We ran PBE+D3(BJ) on ordered Sb$_2$Se$_{1.5}$Te$_{1.5}$ in Pmn2$_1$ and found that its lattice constant a is 4.114 Å, its lattice constant b is 12.11 Å, its lattice constant c is 11.58 Å, its density is 6.374 g/cm³, its mean distance to the nearest neighbour is 2.787 Å and its shortest distance from Sb to its first shell of neighbours is 2.643 Å.
When Cr$_2$VAs$_2$I$_2$ in C2/m (-2% biaxial strain in the (001) plane) is calculated with PBEsol (remark: doubtful: the run may have ended in a false, metastable or unconverged electronic or spin state), the net moment is 1.05 μB/atom.
We ran PBEsol on PbSnO$_2$S in P4/mmm (remark: doubtful) and found that its density of states within about 0.2 eV of the Fermi level is 0.091 states/eV per atom.
We ran WC on AgZn$_2$InSe$_4$ in Cm (remark: doubtful: it includes the strain energy of another functional's geometry) and found that its energy of formation is -0.44 eV/atom.
When Cu$_3$Sn in P6$_3$/mmc (-1.5% uniaxial strain along [1-100]) is calculated with MACE-MPA-0 (machine-learned potential), the lowest optical phonon at the zone centre (negative if imaginary) is 78.34 cm⁻¹.
When ScInAlN$_3$ in P3m1 (+0.5% biaxial strain in the (0001) plane) is calculated with PBEsol, the energy relative to the unstrained cell is 0.733 meV/atom and the mean in-plane stress, positive in tension is 2.421 GPa.
We ran PBE+D3(BJ) on Mo2SSe2Te in P3m1 (+2.25% shear strain between [11-20] and [0001]) and found that its computed band gap is 0.45 eV.
When PbAl$_2$HfO$_6$ in R32 (on the lattice of BaAl2HfO6) is calculated with HSE06@PBE, the computed smallest direct gap is 4.668 eV.
When MgCuZn$_2$O$_4$ in P3m1 is calculated with SevenNet-l3i5 (machine-learned potential), the elastic constant C44 is 27.48 GPa, the Poisson's ratio (Hill average) is 0.389, the longitudinal speed of sound in a polycrystal is 5.604 km/s, the transverse speed of sound in a polycrystal is 2.393 km/s and the elastic Debye temperature is 349.9 K.
We ran MACE-MPA-0 (machine-learned potential) on ordered NiGe$_{0.5}$Si$_{0.5}$ in P2$_1$ (+2.4% biaxial strain in the (001) plane) and found that its energy relative to the unstrained cell is 7.191 meV/atom and its mean in-plane stress, positive in tension is 3.858 GPa.
Measurements on unstrained GaN (P63mc) find a volume of 11.52 Å³/atom (diffraction). When hexagonal GaN (+3% biaxial strain in the (11-20) plane) is calculated with GFN1-xTB (tight binding), the volume is 13.5 Å³/atom.
Experiment gives CuInO2 (R-3m) at ambient pressure a volume of 13.60 Å³/atom (diffraction). We ran PBE on CuInO2 in R3m (at 1.5 GPa) and found that its volume is 14.0 Å³/atom.